DFT results

| crystal | space group | case | functional | E_vac − E_CBM [eV] | experimental value |
|---|---|---|---|---|---|
| ordered SrSe0.8Te0.2(0 0 1) surface | I4/m | 12.6 Å film | HSE06 | 2.04 | - |
| AgBaSF(1 0 0) surface | P4/nmm | 12.6 Å film | r2SCAN | 2.30 | - |
| ordered BiSbS1.5Te1.5 | P2/m | 2D sheet, 1 layer | TASK | 4.33 | - |
| NiHfGe(1 1 0) surface | F-43m | 12.3 Å film | r²SCAN+rVV10 | 4.09 | - |
| CsICl6(11-20) surface | R-3m | 10.0 Å film | mBEEF | 5.12 | - |
| B4CO4(1 1 0) surface | I-4 | 4.0 Å film | PBEsol | 3.98 | - |
| PtS2 | Pbca | sheet, 1 layer | vdW-DF-cx | 3.82 | - |
| ordered Mg0.2Zn0.8O(0 1 0) surface | Immm | 8.5 Å film | TASK | 2.00 | Mg0.2Zn0.8O (P63mc): electron affinity 3.7 eV (film, UPS and UV-vis Tauc gap) |
| NiTiSrAs2(1 0 0) surface | I-4m2 | 3.9 Å film | r2SCAN | 3.27 | - |
| Ga6P5As(10-10) surface | P31m | 5.8 Å film | PBEsol | 4.63 | - |
| AsSe2 | - | 2D sheet | PBEsol | 4.15 | - |
| Ge2PtSe2Te2 | C2/m | 2D sheet, 1 layer | r²SCAN+D3(BJ) | 4.68 | - |